With DFT (PBEsol), we obtain for 4H-silver a volume of 16.6 Å³ per atom. In the lab, it shows a volume of 18.04 Å³/atom (diffraction).
With PET-MAD-S 1.6 (machine-learned potential), we obtain for monoclinic ordered In0.4Ga0.2Al0.4As (Cm, #8) a volume of 24.9 Å³ per atom.
With DFT (LDA), we obtain for hexagonal BaAu5 (P6/mmm, #191) a volume of 21.6 Å³ per atom. In the lab, BaAu5 (P6/mmm) shows a volume of 21.23 Å³/atom (diffraction).
Calculations on Ti4O5 (I4/m) with r2SCAN+D3(BJ)-ATM yield a volume of 9.9 Å³ per atom.
Calculations on rhombohedral cesium tin bromide (CsSnBr3) (R-3m, #166) with DFT (PBE) yield a volume of 40.9 Å³ per atom.
Calculations on tetragonal ordered Hf0.5Ti0.5GeO4 (I-4, #82) with DFT (PBEsol) yield a volume of 9.8 Å³ per atom.
Calculations on tetragonal BaCaTiNbO6 (P4mm, #99) with MACE-MPA-0 (machine-learned potential) yield a volume of 13.2 Å³ per atom.
With DFT (PBEsol), we obtain for Hf2PtNiGe2 (R3m) a volume of 17.7 Å³ per atom.
Calculations on BaCaGa4P4 (P-3m1) with DFT (PBE) yield a volume of 22.8 Å³ per atom.
With MACE-MPA-0 (machine-learned potential), we obtain for MnFeNi2 (I-4m2) a volume of 11.6 Å³ per atom.
With DFT (LDA), we obtain for SnSb (Immm) a volume of 27.5 Å³ per atom. In experiments on SnSb (Fm-3m), the volume is 28.79 Å³/atom (diffraction).
With MACE-MPA-0 (machine-learned potential), we obtain for BaZrAl4Si2Ge2 (P2/m) a volume of 21.4 Å³ per atom.
With r2SCAN+D3(BJ), we obtain for BiSbSe2Te (R3m) a volume of 29.8 Å³ per atom.
With SevenNet-l3i5 (machine-learned potential), we obtain for Y2ScNbO7 (Cm) a volume of 16.3 Å³ per atom.
With DFT (PBEsol), we obtain for tetragonal NiRu (P4/mmm, #123) a volume of 11.9 Å³ per atom.
With PET-OMAD-S+D3(BJ) (machine-learned potential), we obtain for monoclinic Hf2TiS6 (C2/m, #12) a volume of 19.1 Å³ per atom.
With DFT (PBEsol), we obtain for Co2HfSi2 (I4/mmm) a volume of 13.0 Å³ per atom.
Calculations on zinc telluride (ZnTe) with PET-MAD-S 1.6 (machine-learned potential) yield a volume of 28.5 Å³ per atom. Measurements on it find a volume of 28.22 Å³/atom (diffraction).
With MS2, we obtain for cubic AlV2Re (Fm-3m, #225) a volume of 13.8 Å³ per atom.
With MACE-MPA-0 (machine-learned potential), we obtain for monoclinic ZrNb2CN2 (C2/m, #12) a volume of 11.5 Å³ per atom.
Calculations on orthorhombic ZrPtSi2 (Pmn2_1, #31) with DFT (PBE) yield a volume of 15.9 Å³ per atom.
With PW91, we obtain for K4Na4AsPCl2 (Pm) a volume of 30.2 Å³ per atom.
With DFT (PBE), we obtain for GeWO5 (Pmma) a volume of 12.7 Å³ per atom.
Calculations on rhombohedral ordered In0.5Al0.5As0.125P0.375Sb0.5 (R3m, #160) with DFT (PBE) yield a volume of 28.6 Å³ per atom.
With DFT (PBEsol), we obtain for Nb2W5 (C2/m) a volume of 16.1 Å³ per atom.
With SevenNet-l3i5 (machine-learned potential), we obtain for Sn2Ge3Se2TeS2 (Cm) a volume of 26.5 Å³ per atom.
With DFT (PBEsol), we obtain for orthorhombic NbMoIr2Si2 (Pmc2_1, #26) a volume of 14.3 Å³ per atom.
Calculations on β1-Cu3Al (Fm-3m) with DFT (PBE) yield a volume of 12.5 Å³ per atom.
Calculations on trigonal PtSeTe (P3m1, #156) with PET-MAD-S 1.6 (machine-learned potential) yield a volume of 24.2 Å³ per atom.
Calculations on monoclinic ordered Sn0.5Ge0.5Sb2Te4 (Cm, #8) with PBE+D3(BJ) yield a volume of 30.8 Å³ per atom.
With DFT (PBEsol), we obtain for monoclinic ordered AlP0.5As0.25Sb0.25 (Pm, #6) a volume of 23.1 Å³ per atom.
With PET-MAD-S 1.6 (machine-learned potential), we obtain for cubic CsRbPdCl6 (F-43m, #216) a volume of 29.1 Å³ per atom.